DFT results

MgBeC (P63/mmc, hexagonal) was studied in r²SCAN, where its V/N equals 9.5 Å³ per atom. Within r2SCAN+rVV10, CsSe3S3 (P-1, triclinic) is found to have a V/N of 31.0 Å³ per atom. Ti5Ge3 (I4/mcm, tetragonal) was studied in PBEsol, where its V/N equals 15.5 Å³ per atom. Experimentally, Ti5Ge3 (P63/mcm) has a volume of 16.06 Å³/atom (diffraction). Mg24Ti5RuN24 (P1) was studied in r2SCANh, where its V/N equals 11.8 Å³ per atom. V3AuC2 (P63/mmc) (no spin) was studied in r²SCAN, where its V/N equals 11.2 Å³ per atom. Mg9S8Cl14 (P-1, triclinic) was studied in r²SCAN, where its V/N equals 26.1 Å³ per atom. Cd31CmPTe23S8 (Cm, monoclinic) was studied in r²SCAN, where its V/N equals 32.4 Å³ per atom. ScMo2As2S2 (P63/mmc, hexagonal) (nonmagnetic calculation) was studied in r²SCAN, where its V/N equals 18.2 Å³ per atom. K7Mo3O13 (Cmc21, orthorhombic) was studied in r2SCAN+U, where its V/N equals 22.4 Å³ per atom. CrSi (P4/nmm, tetragonal) was studied in PBEsol, where its V/N equals 11.5 Å³ per atom. As measured, CrSi (P213) has a volume of 12.33 Å³/atom (diffraction). Within r2SCAN+rVV10, Pr2ZrS5 (Pnma, orthorhombic) is found to have a V/N of 21.6 Å³ per atom. Within HSE06, Cu16Cd7PdSi8Te8S24 (Cm, monoclinic) is found to have a V/N of 21.3 Å³ per atom.